DFT results

| Formula | Symmetry | Case | observed | Theory | Remark | Result |
|---|---|---|---|---|---|---|
| SrN6 | Fddd | - | formation enthalpy 8.8 kJ/mol (298 K) | LDA | doubtful: it includes the strain energy of another functional's geometry | ΔE_f -0.5 eV per atom |
| Ge3La4Si | Cm | - | - | PBEsol | - | density of states within about 0.2 eV of the Fermi energy 0.876 states/eV per atom; isotropic shear modulus μ (Hill approximation) 39.79 GPa; VRH-averaged elastic modulus E 100.0 GPa; Poisson's ratio (Hill) 0.257; speed of sound (longitudinal, polycrystalline) 4.332 km s⁻¹; transverse acoustic velocity v_T in polycrystalline form 2.477 km s⁻¹ |
| Pd6RhW | P4/mmm | - | - | PBEsol+DMFT | - | maximum long-time d-shell magnetic moment in the paramagnetic phase 0.413 μB; largest instantaneous d-shell moment m_inst 1.233 μB; quasi-particle mass in units of the bare band mass 1.275 |
| carbon dioxide | P42/mnm | at 1 GPa | CO2 (Pa-3) at ambient pressure: volume 14.82 Å³/atom (150 K, diffraction) | LDA | - | volume 12 Å^3/atom |
| Mn2Fe2Al7 | C2/m | - | - | PBEsol | - | magnetic moment per atom 0.1 μB per atom |
| YSeF | P63/mmc | on the lattice of YSF | - | r2SCANh | - | calculated bandgap 3.0 eV |
| BaBrLaO2 | I4mm | on the lattice of LaPbO2Br | - | SevenNet-l3i5+D3(BJ) (machine-learned potential) | - | single-crystal elastic constant C44 11.72 GPa; Poisson's ratio (Hill) 0.320; speed of sound (longitudinal, polycrystalline) 3.532 km s⁻¹; transverse acoustic velocity v_T in polycrystalline form 1.817 km s⁻¹; elastic-constant Debye temperature T_D 216.0 K |
| Ti8Si2C3N | Cm | +1.5% shear strain between [001] and [010] | - | TASK | - | density of states within about 0.4 eV of the Fermi energy 0.407 states/eV per atom |
| Ag2BiS4Sc | P2/m | - | - | SCAN | - | calculated lowest direct bandgap 1.637 eV |
| Cd2HgLa4Si4Zn | C2 | - | - | r2SCAN | - | unit cell dimension a 6.203 Å; lattice parameter b 15.26 Å; lattice parameter c 6.199 Å; volumetric mass density 6.559 g/cc; mean nearest-neighbor separation 2.759 Å; angle β between the conventional lattice vectors a and c 91.12 deg |
| BCl5GeH3NSi | P21/m | at 1 GPa | - | HSE06+D3(BJ) | - | calculated bandgap 6.1 eV |
| Ni3In | Pm-3m | - | - | OFR2 | - | magnetic moment per atom 0.2 μB per atom |
| ZnSnAs2 | Pmm2 | - | ZnSnAs2 (chalcopyrite, I-42d): density 5.53 g/cm³ (pycnometric) | r2SCAN | - | volumetric mass density 5.490 g/cc; mean nearest-neighbor separation 2.502 Å |
| CoNi2Pd | P4/mmm | +2% biaxial strain in the (001) plane, other dimensions held | - | PBEsol | - | mean nearest-neighbor separation 2.492 Å; smallest first-neighbour distance of cobalt 2.451 Å; longest Co bond length in the first coordination shell 2.614 Å |
| Fe2Pd2Ni3 | C2/m | - | - | LDA+SOC | - | magnetic moment per atom 1.1 μB per atom |
| Al2CoCu4 | I4mm | - | - | HSE06 | doubtful: it includes the strain energy of another functional's geometry | ΔE_f 0.0 eV per atom |
| C7H8S | P21 | at 6 GPa | - | rVV10 | - | calculated bandgap 3.2 eV |
| CCo2MgRu | P4/mmm | +3% biaxial strain in the (001) plane | - | PBEsol+DMFT | - | calculated bandgap 0.0 eV |
| SeTe | P63/mmc | - | - | r2SCAN | - | volume 27 Å^3/atom |
| Al2PSb | P3m1 | - | - | PBEsol | - | elastic-constant Debye temperature T_D 355.4 K |
| C4F6 | R-3m | - | - | rVV10 | - | volume 13 Å^3/atom |
| Pb3S2Te3Zn2 | Cm | - | - | r2SCAN | doubtful: it includes the strain energy of another functional's geometry | ΔE_f -0.5 eV per atom |
| Pb3Hg2S5 | I4/mmm | - | - | HSE06 | - | unit cell dimension a 4.195 Å; lattice parameter c 27.96 Å; volumetric mass density 7.985 g/cc; mean nearest-neighbor separation 2.680 Å |
| GeNi3SiTi | P-6m2 | - | - | MACE-MPA-0 (machine-learned potential) | - | volume 13 Å^3/atom |